Simulation summary

Task: estimate the PBE result for ZrVC2 [P4/mmm].
Answer: density of states within about 0.2 eV of the Fermi energy 0.495 states/eV per atom and average Fermi velocity 3.925 10⁵ m/s

Task: estimate the revPBE result for L12 ZrIr3 [Pm-3m].
Answer: density of states within about 0.2 eV of the Fermi energy 0.725 states/eV per atom and average Fermi velocity 4.928 10⁵ m/s

Q: What does r2SCAN give for the Ta-W-Nb compound TaWNb₂ [Fm3̄m, #225] (cell parameters taken from TaWMo₂)?
A: The density of states within about 0.2 eV of the Fermi energy is 0.913 states/eV per atom and the average Fermi velocity is 6.930 10⁵ m/s.

Task: estimate the r2SCAN result for rocksalt TiC.
Answer: density of states within about 0.2 eV of the Fermi energy 0.129 states/eV per atom, ħω_p (directional average) 3.808 eV and direction-averaged resistivity scaling figure of merit (ρ_0λ) 23.39 10⁻¹⁶ Ω m²

Q: What does PBE give for marcasite FeTe2 [Pnnm] (remark: doubtful)?
A: The density of states within about 0.2 eV of the Fermi energy is 0.113 states/eV per atom.

Q: What does rev-vdW-DF2 give for the La-Zn compound LaZn₃ [Pm3̄m, #221]?
A: The density of states within about 0.2 eV of the Fermi energy is 0.994 states/eV per atom.

Q: What does PBE give for K [Im3̄m, #229] (-0.8% isotropic strain within the (110) plane)?
A: The density of states within about 0.2 eV of the Fermi energy is 0.654 states/eV per atom, the average Fermi velocity is 9.042 10⁵ m/s, the ħω_p (directional average) is 4.631 eV, the direction-averaged resistivity scaling figure of merit (ρ_0λ) is 20.34 10⁻¹⁶ Ω m², the energy difference ΔE with respect to the unstrained lattice is 0.253 meV atom⁻¹ and the avg. in-plane stress (+ = tension) is -0.090 GPa.
In experiments on unstrained K (Im-3m), the plasma energy is 3.9 eV.

Q: What does PBE give for TaNbN₂ (tantalum niobium nitride) [P6̄m2, #187] (remark: doubtful)?
A: The density of states within about 0.2 eV of the Fermi energy is 0.071 states/eV per atom.

Q: What does LDA give for Pt [Fm-3m]?
A: The density of states within about 0.2 eV of the Fermi energy is 1.713 states/eV per atom, the average Fermi velocity is 4.500 10⁵ m/s, the ħω_p (directional average) is 9.152 eV and the direction-averaged resistivity scaling figure of merit (ρ_0λ) is 3.345 10⁻¹⁶ Ω m².
Experiment gives it a plasma energy of 5.15 eV (Drude fit by eye to infrared optical constants).

Task: estimate the PBEsol result for L12 Pt₃In [Pm3̄m, #221].
Answer: density of states within about 0.2 eV of the Fermi energy 0.742 states/eV per atom, average Fermi velocity 3.897 10⁵ m/s, ħω_p (directional average) 4.946 eV and direction-averaged resistivity scaling figure of merit (ρ_0λ) 9.392 10⁻¹⁶ Ω m²

Q: What does r2SCAN give for hexagonal ReB₂ (uniaxially strained by -0.5% along [0001])?
A: The density of states within about 0.2 eV of the Fermi energy is 0.194 states/eV per atom, the energy difference ΔE with respect to the unstrained lattice is 0.780 meV atom⁻¹ and the tension-positive uniaxial stress is -5.380 GPa.

Q: What does r2SCAN+SOC give for YSi2 [P6/mmm]?
A: The density of states within about 0.2 eV of the Fermi energy is 0.567 states/eV per atom, the average Fermi velocity is 7.172 10⁵ m/s, the ħω_p (directional average) is 7.088 eV, the free-carrier plasma energy in the ab plane is 7.758 eV, the c-axis unscreened plasma energy is 5.509 eV and the direction-averaged resistivity scaling figure of merit (ρ_0λ) is 7.759 10⁻¹⁶ Ω m².

Task: estimate the PBEsol result for face-centered cubic Ir (-1.5% isotropic strain within the (001) plane).
Answer: density of states within about 0.2 eV of the Fermi energy 0.873 states/eV per atom, average Fermi velocity 8.188 10⁵ m/s, ħω_p (directional average) 10.97 eV, free-carrier plasma energy in the ab plane 10.88 eV, c-axis unscreened plasma energy 11.14 eV and direction-averaged resistivity scaling figure of merit (ρ_0λ) 3.612 10⁻¹⁶ Ω m²
When Ir (Fm-3m) is measured, the product of resistivity and mean free path is 3.8 10⁻¹⁶ Ω m² (film, 295 K, by Fuchs' model, Fuchs-Sondheimer fit of resistivity against thickness).

Q: What does LDA give for the Ba-Au compound BaAu₂ [P6/mmm, #191] (-0.5% isotropic strain within the (101̄0) plane)?
A: The density of states within about 0.2 eV of the Fermi energy is 0.334 states/eV per atom and the average Fermi velocity is 6.104 10⁵ m/s.

Q: What does PBEsol give for Ge-I (at a pressure of 0.5 GPa) (remark: doubtful)?
A: The density of states within about 0.2 eV of the Fermi energy is 0.016 states/eV per atom.

Task: estimate the r2SCAN result for IrHg2 [P4/mmm].
Answer: density of states within about 0.2 eV of the Fermi energy 0.455 states/eV per atom

Task: estimate the PBEsol result for B2 TiAl [Pm3̄m, #221].
Answer: density of states within about 0.2 eV of the Fermi energy 1.159 states/eV per atom, average Fermi velocity 2.723 10⁵ m/s, ħω_p (directional average) 4.322 eV and direction-averaged resistivity scaling figure of merit (ρ_0λ) 8.302 10⁻¹⁶ Ω m²

Q: What does PBEsol give for TiWC (titanium tungsten carbide) [I4̄m2, #119]?
A: The density of states within about 0.2 eV of the Fermi energy is 0.557 states/eV per atom, the Hill shear modulus is 108.3 GPa, the VRH-averaged elastic modulus E is 281.0 GPa, the c11 is 507.1 GPa, the c12 is 134.3 GPa and the c13 is 136.6 GPa.

Q: What does PBEsol give for fcc Pd (uniaxially strained by -1.2% along [001])?
A: The density of states within about 0.2 eV of the Fermi energy is 2.116 states/eV per atom, the average Fermi velocity is 3.006 10⁵ m/s, the ħω_p (directional average) is 7.488 eV, the free-carrier plasma energy in the ab plane is 7.508 eV, the c-axis unscreened plasma energy is 7.447 eV and the direction-averaged resistivity scaling figure of merit (ρ_0λ) is 4.030 10⁻¹⁶ Ω m².
In experiments on unstrained Pd (Fm-3m), the plasma energy is 5.5 eV, the plasma energy is 6.5 eV (crystalline, Drude fit) and the plasma energy is 5.67 eV (from infrared Drude fit, optical).

Q: What does r2SCAN give for TiGa2 [I4/mmm] (on the lattice of TiAl2)?
A: The density of states within about 0.2 eV of the Fermi energy is 0.431 states/eV per atom, the average Fermi velocity is 5.013 10⁵ m/s, the ħω_p (directional average) is 4.824 eV, the free-carrier plasma energy in the ab plane is 5.157 eV, the c-axis unscreened plasma energy is 4.080 eV and the direction-averaged resistivity scaling figure of merit (ρ_0λ) is 13.42 10⁻¹⁶ Ω m².

Task: estimate the r2SCAN result for fluorite-type PtGa₂.
Answer: density of states within about 0.2 eV of the Fermi energy 0.352 states/eV per atom, average Fermi velocity 11.40 10⁵ m/s, ħω_p (directional average) 8.459 eV and direction-averaged resistivity scaling figure of merit (ρ_0λ) 8.156 10⁻¹⁶ Ω m²

Task: estimate the r2SCAN result for Li2PtGa [F-43m].
Answer: density of states within about 0.2 eV of the Fermi energy 0.324 states/eV per atom and average Fermi velocity 9.104 10⁵ m/s

Task: estimate the PBE+SOC result for B2 MgY [Pm-3m].
Answer: density of states within about 0.2 eV of the Fermi energy 1.254 states/eV per atom and average Fermi velocity 3.010 10⁵ m/s

Task: estimate the LDA result for the Nb-W-Rh-Al compound NbWRhAl [P4mm, #99].
Answer: density of states within about 0.2 eV of the Fermi energy 0.769 states/eV per atom and average Fermi velocity 2.965 10⁵ m/s